When gamma-titanium aluminide (P4/mmm, tetragonal) is calculated with PBEsol, the bulk modulus is 121 GPa. As measured, TiAl (γ, P4/mmm) has a bulk modulus of 111 GPa.
We ran RPBE on CuO (P42/mmc) (at 4 GPa) and found that its volume is 11.4 Å³ per atom. As measured, CuO (C2/c) at ambient pressure has a volume of 9.85 Å³/atom (diffraction).
When tetragonal KEuCr₄As₄ (P4/mmm, tetragonal) is calculated with PBE+U, the largest spin moment on one atom is 6.730 μB.
We ran r²SCAN on monoclinic Ge₈S₃Se₂Te₃ (C2/m, monoclinic) (pressure: 3 GPa) and found that its longest distance from Te to its first shell of neighbours is 2.933 Å and its change in volume is -7.745 %.
When Ba3ZrTi2O9 (Cmmm) (+3% uniaxial strain along [100]) is calculated with PBE, the energy relative to the unstrained cell is 8.918 meV/atom and the uniaxial stress, positive in tension is 7.081 GPa.
We ran PET-OMAD-S (machine-learned potential) on ilmenite-type LiNbO3 (R-3) and found that its lowest optical phonon at the zone centre (negative if imaginary) is 156.8 cm⁻¹.
We ran GLLB-SC on monoclinic hafnium oxide (pressure: 5 GPa) (remark: doubtful) and found that its hole mass (harmonic mean over directions) is 2.005 m_e.
When cubic HfRuCoNi (F4̄3m, cubic) is calculated with PBEsol, the density is 12.05 g/cm³, the mean distance to the nearest neighbour is 2.610 Å, the lattice constant a is 6.027 Å and the mean distance from the Hf site to its 8 nearest neighbours is 2.610 Å.